BiLaO₃ [R3̄, rhombohedral]; r²SCAN; lattice constant a 6.328 Å; lattice constant c 14.96 Å; density 7.604 g/cm³; mean distance to the nearest neighbour 2.225 Å
Al₂ZnGeO₆ [P3̄m1, trigonal]; r²SCAN+D3(BJ)-ATM; volume 11 Å³ per atom
AlGa₂SbAs₂ [Cm, monoclinic]; r²SCANh; calculated band gap 1.5 eV
AuKF₆ [R3̄m, rhombohedral]; r²SCAN; density 4.804 g/cm³; mean distance to the nearest neighbour 2.029 Å; lattice constant c 7.256 Å; vs measured: a = 7.496, c = 7.315 Å (diffraction)
Zr₂ScMgC [P4/mmm, tetragonal]; HSE06 (remark: doubtful: it includes the strain energy of another functional's geometry); formation energy -0.4 eV per atom
alpha-CoNaO₂; r²SCAN; mean lattice thermal conductivity at 300 K 41.09 W/(m K); lattice thermal conductivity across the c axis at 300 K 53.72 W/(m K); mean lattice thermal conductivity at 300 K with a single isotope of each element 41.12 W/(m K); vs measured: thermal conductivity = 37 W/(m K) (in the basal plane, 300 K)
In₂STe₂ [Cm, monoclinic]; r²SCAN; calculated band gap 1.5 eV
CoTiGe [P6₃/mmc, hexagonal], same cell size and shape as MnCoGe; r²SCAN; mean distance to the nearest neighbour 2.453 Å; mean distance from the Ti site to its 14 nearest neighbours 2.694 Å
Nb2Cu3 [Immm], on the lattice of Nb2Pd3; r²SCAN; lowest optical phonon at the zone centre (negative if imaginary) 47.66 cm⁻¹
GeSi₆C [R3m, rhombohedral], at 10 GPa; LDA; volume 16 Å³ per atom
Zr2PtPdAl2 [P-6m2]; PET-OMAD-S (machine-learned potential); volume 17 Å³ per atom
SrCdOSe [P63mc]; PBEsol+D3; volume 22 Å³ per atom
Cu₃AsSe₃S [R3m, rhombohedral]; PBEsol; volume 20 Å³ per atom
Au₂KSbSe₄ [I4̄2m, tetragonal], same cell size and shape as KAg₂SbSe₄; PBEsol; calculated band gap 0.0 eV
MnAg₂SiS₃Se [Cm, monoclinic]; PBEsol (remark: doubtful); electron effective mass 1.59 electron masses
Ca2LaTaO6 [R-3], -0.8% biaxial strain in the (0001) plane; r²SCAN; strain normal to the (0001) plane 0.627 %
BeSe [P3̄m1, trigonal]; PBEsol on HSE06 bands + SOC; electron mobility at 300 K (mean over directions) 143.7 cm²/(V s); electron mobility at 300 K (in the basal plane) 197.1 cm²/(V s); hole mobility at 300 K (mean over directions) 192.2 cm²/(V s); hole mobility at 300 K (in the basal plane) 263.7 cm²/(V s); hole mobility at 300 K (along c) 49.34 cm²/(V s)
Au₄Sr₄As₃P [Imm2, orthorhombic]; HSE06 (remark: without LO-TO splitting); highest zone-center phonon 307 cm⁻¹
ZnCd₂SeTeS [Cc, monoclinic]; Stillinger-Weber (force field); bulk modulus 58 GPa
Ag₂Zn₃Sr [P6/mmm, hexagonal]; LDA (VWN); density of states within about 0.2 eV of the Fermi level 0.482 states/eV per atom
Sn₂Cd₂HgTe₅ [Imm2, orthorhombic]; PBEsol; lowest optical phonon at the zone centre (negative if imaginary) 26.69 cm⁻¹
NiCu₃La₆ [Amm2, orthorhombic]; r²SCAN; longest distance from Ni to its first shell of neighbours 3.153 Å
MgHg₄Se₄Te [Imm2, orthorhombic]; PBEsol; volume 30 Å³ per atom
Al₅Cu₄Ru [P4/mmm, tetragonal]; SOGGA; volume 13 Å³ per atom